DFT results

* SnSiC2 (P-6m2): HSE theoretical minimum direct band gap 1.379 eV
* Cu3Au3Sn2 (No. 38): GGA-PBEsol V/N 17 Å3/atom
* MgCu4Sn (F-43m), +1% uniaxial strain along [110]: LDA density of states N(E) averaged over approximately EF ± 0.2 eV 0.148 states/eV per atom
* PdAgCu2 (P4/mmm), +1.5% biaxial strain in the (001) plane: GGA-PBEsol V/N 14 Å3/atom
* BaSrHf2O6 (No. 123): PBE0@PBE theoretical minimum direct band gap 6.404 eV
* CaHfCo5Ni5 (Cmm2): GGA-PBE density of states N(E) averaged over approximately EF ± 0.4 eV 1.222 states/eV per atom, degree of spin polarisation around EF -50.51 %, largest local spin magnetic moment μ_spin 1.451 μB
* Cd6S2Se3Te (No. 157): Stillinger-Weber (force field) single-crystal elastic constant C44 29.45 GPa
* barium monoferrite (BaFe2S4), uniaxial [100] strain of -2%: GGA-PBE net magnetic moment μ 0.0 μB/atom
* cubic cadmium sulphide (No. 216): LAK V/N 27 Å3/atom [expt.: volume 24.81 Å³/atom (diffraction)]
* ThB2C (No. 166): r²SCAN V/N 12 Å3/atom
* η2-AlCu (No. 12), under biaxial strain of +0.8% in the (100) plane: EAM (force field) total energy per atom referenced to zero strain 1.216 meV atom⁻¹, ⟨σ∥⟩ (tension positive) 1.797 GPa
* K2TaSbO6 (No. 123): GGA-PBEsol V/N 13 Å3/atom
* Ir2NiGe2Si (No. 156): GGA-PBE theoretical VBM–CBM gap 0.0 eV
* CsSn2AsBr2 (No. 187): GGA-PBEsol (remark: without LO-TO splitting) ω_max(Γ) 157 cm⁻¹
* Ta3NbRu4 (I4/mmm): GGA-PBEsol density of states N(E) averaged over approximately EF ± 0.2 eV 0.835 states/eV per atom
* CsMnBi (No. 129): r²SCAN crystal density 6.009 g/cm³, mean NN distance 3.212 angstrom, a-axis length 4.891 angstrom, c 9.169 angstrom, mean bond length between the Cs site and its 8 nearest neighbours 3.925 angstrom [expt.: a = 4.843 Å (powder, 8.5 K, neutron diffraction)]